Calculated properties

With rev-vdW-DF2, we obtain for SrCu2O2 (I41/amd) a lattice parameter a of 5.465 Å and a cell length c of 9.845 Å. Experimentally, it has a = 5.469, c = 9.826 Å (powder).
Calculations on rutile-type CoF$_2$ with rev-vdW-DF2 yield a lattice parameter a of 4.680 Å and a cell length c of 3.202 Å. Measurements on it find a = 4.695, c = 3.182 Å (rutile, 300 K).
With r²SCAN+D4, we obtain for Cr$_5$Ge$_3$ (I4/mcm, No. 140) a lattice parameter a of 9.760 Å and a cell length c of 5.013 Å. Experimentally, it has a = 9.41, c = 4.78 Å (tetragonal).
Calculations on Rb$_2$CO$_3$ (P2$_1$/c, No. 14) with PBE+D3 yield a lattice parameter a of 5.908 Å, a b lattice parameter of 10.152 Å, a cell length c of 7.337 Å and a unit cell parameter beta of 97.98 °.
Calculations on ZrTe$_3$O$_8$ (Ia$\bar{3}$, No. 206) with DFT (LDA) yield a lattice parameter a of 11.012 Å. Measurements on it find a = 11.308 Å (293 K, diffraction).
Calculations on Re$_2$Al (I4/mmm, No. 139) with r²SCAN+rVV10 yield a lattice parameter a of 2.978 Å and a cell length c of 9.541 Å. Measurements on it find a = 2.98, c = 9.58 Å (powder).
Calculations on Ba$_5$Nb$_4$O$_{15}$ (P$\bar{3}$m1, No. 164) with BEEF-vdW yield a lattice parameter a of 5.869 Å and a cell length c of 11.953 Å. Experimentally, Ba5Nb4O15 (P-3m1) has a = 5.79, c = 11.794 Å (powder XRD).
Calculations on hcp Hf (P63/mmc) with BLYP yield a lattice parameter a of 3.233 Å and a cell length c of 5.107 Å. Experiment gives it a = 3.19 Å (hexagonal).
Calculations on SrBi$_2$Nb$_2$O$_9$ (Cmc2$_1$, No. 36) with DFT-PBE yield a lattice parameter a of 25.343 Å and a b lattice parameter of 5.624 Å. In the lab, SrBi2Nb2O9 (Cmc21) shows a = 25, b = 5.506, c = 5.506 Å (diffraction, on the paper's own axes).
Calculations on monoclinic HfO2 (P21/c) with AM05 yield a lattice parameter a of 5.099 Å, a b lattice parameter of 5.178 Å, a cell length c of 5.271 Å and a unit cell parameter beta of 99.76 °. In the lab, it shows a = 5.116, b = 5.172, c = 5.295 Å (on the paper's own axes).
Calculations on spinel CuRh$_2$S$_4$ (Fd$\bar{3}$m, No. 227) with RPBE yield a lattice parameter a of 9.959 Å. When it is measured, a = 9.88 Å (cuprorhodisite).
With PBE0, we obtain for Bi$_2$Hg$_3$S$_2$Cl$_8$ (C2/m, No. 12) a lattice parameter a of 13.121 Å, a b lattice parameter of 7.548 Å, a cell length c of 9.466 Å and a unit cell parameter beta of 116.69 °. When it is measured, a = 12.938, b = 7.383, c = 9.261 Å (on the paper's own axes).
With LAK, we obtain for GdC$_2$ (I4/mmm, No. 139) a lattice parameter a of 3.769 Å and a cell length c of 6.315 Å. Experimentally, it has a = 3.718, c = 6.275 Å (diffraction).
With LAK, we obtain for yttrium gallium garnet (Y$_3$Ga$_5$O$_{12}$) a lattice parameter a of 12.393 Å. When it is measured, a = 12.3 Å (garnet).
With r²SCAN+D3, we obtain for Sn$_4$As$_3$ (R$\bar{3}$m, No. 166) a lattice parameter a of 4.086 Å and a cell length c of 36.047 Å. Measurements on Sn4As3 (R-3m) find a = 4.09, c = 36.06 Å (laitakarite type).
With r²SCAN+D4, we obtain for NaB$_3$O$_5$ (P2$_1$/c, No. 14) a lattice parameter a of 8.825 Å, a b lattice parameter of 11.078 Å, a cell length c of 12.043 Å and a unit cell parameter beta of 90.05 °.